r2SCAN+U gives K5V10O4F17 in Cmmm a maximum atomic magnetic moment μ_max of 2.25 Bohr magnetons and a magnetization of 0.00 T.
GGA-PBE gives copper(II) hexafluorotitanate in P-1 a maximum atomic magnetic moment μ_max of 0.74 Bohr magnetons, a magnetization of 0.00 T and an energy gain of the FM state over the most stable alternative spin configuration of -5 meV per magnetic atom.
r2SCAN+U gives NiMnSc2O6 in P21/c (remark: the magnetic order is undecided) a maximum atomic magnetic moment μ_max of 2.65 Bohr magnetons, a magnetization of 0.59 T and an energy gain of the FM state over the most stable alternative spin configuration of 1 meV per magnetic atom.
r²SCAN predicts that BaCoS2 in Cmcm has a maximum atomic magnetic moment μ_max of 2.17 Bohr magnetons, a magnetization of 0.00 T and an energy gain of the FM state over the most stable alternative spin configuration of -207 meV per magnetic atom. Experimentally, BaCoS2 (P4/nmm) has an ordered moment of 3 μB (for Co, roughly, by neutron diffraction, on a powder).